Calculated properties

ZnSn2O5(001) surface (Cmcm, no. 63), slab thickness = 5.1 Å by DFT (PBEsol) (remark: doubtful: the gap is so narrow that the bands may be crossed or inverted) → theoretical smallest direct gap 0.111 eV
GeSi2 (C2/m, no. 12) by hybrid DFT (HSE06) → theoretical smallest direct gap 1.696 eV
rutile germanium oxide(101) surface, slab thickness = 7.3 Å by DFT-LDA → theoretical smallest direct gap 1.590 eV; vs experiment: bulk GeO2 (rutile, P42/mnm): band gap 4.6 eV (single crystal, spectroscopic ellipsometry)
akimotoite (MgSiO3) (R-3), (0001) surface, 9.1 Å film by revTPSS → theoretical smallest direct gap 4.230 eV; vs experiment: bulk MgSiO3 (enstatite, Pbca): band gap 8.8 eV (300 K, normal-incidence specular reflectance)
KYS2(11-20) surface (R-3m, no. 166), slab thickness = 4.0 Å by HSE06@PBE → theoretical smallest direct gap 4.088 eV
3R-molybdenum(IV) sulfide (R3m, no. 160), 2D sheet, number of layers: 2 by r2SCAN+rVV10 → theoretical smallest direct gap 1.815 eV
monoclinic InGaO3 (C2/m, no. 12) by HSE06@PBE → theoretical smallest direct gap 3.467 eV; vs experiment: band gap 3.3 eV (β-Ga2O3 type, approximate)
Lu2Sc3N5(010) surface (Immm, no. 71), slab thickness = 9.2 Å by vdW-DF (remark: doubtful: the gap is so narrow that the bands may be crossed or inverted) → theoretical smallest direct gap 0.094 eV
ZrTiO4 (C2/m), (100) surface, 5.1 Å film by DFT (PBEsol) → theoretical smallest direct gap 2.320 eV; vs experiment: bulk ZrTiO4 (alloy, Pbcn): band gap 3.65 eV (diffuse reflectance at room temperature)
ordered GaTe0.5Se0.5 (P3m1, no. 156) by r2SCAN+D3(BJ) → theoretical smallest direct gap 0.734 eV; vs experiment: GaTe0.5Se0.5 (alloy, monoclinic, C2/m): band gap 1.8 eV (nanostructure, photoluminescence)
LiBeAs(001) surface (P4/nmm, no. 129), slab thickness = 12.1 Å by PBE0@PBE → theoretical smallest direct gap 2.507 eV
ordered Sb2Se1.5Te1.5 (C2/m, no. 12), 2D sheet, 1L by hybrid DFT (HSE06) → theoretical smallest direct gap 1.264 eV
rock-salt MgS (Fm-3m), (001) surface, 13.1 Å film by HSE06@PBE → theoretical smallest direct gap 4.166 eV
cadmium germanium nitride, (11-20)-oriented film, film thickness ~8 Å, plane indexed on the ordered lattice by DFT (PBEsol) (remark: doubtful: the gap is so narrow that the bands may be crossed or inverted) → theoretical smallest direct gap 0.178 eV
MgHgSe2 (R3m), (11-20) surface, 4.3 Å film by HSE06@PBE → theoretical smallest direct gap 2.788 eV
r-BN (R3m), sheet, 4 layers by rev-vdW-DF2 → theoretical smallest direct gap 4.248 eV; vs experiment: BN (hexagonal (layered), P63/mmc): smallest direct gap 6.42 eV (film, 300 K, photocurrent excitation spectroscopy)